## VCdAsO6 [Cm, No. 8]
DFT-HSE06 results
calculated VBM–CBM gap: 3.5 eV

## CsCl-type RbI [Pm-3m]
DD-RSH-CAM with spin-orbit coupling results
calculated VBM–CBM gap: 6.0 eV
experiment: RbI (rocksalt, Fm-3m): band gap = 6.1 eV

## SnCdTl2S4 [Pmma, No. 51]
DFT-HSE06 results
calculated minimum direct band gap: 0.83 eV

## CoU2Sb4 [P-4m2, No. 115]
r2SCAN+rVV10 results
volume: 25 Å³ per atom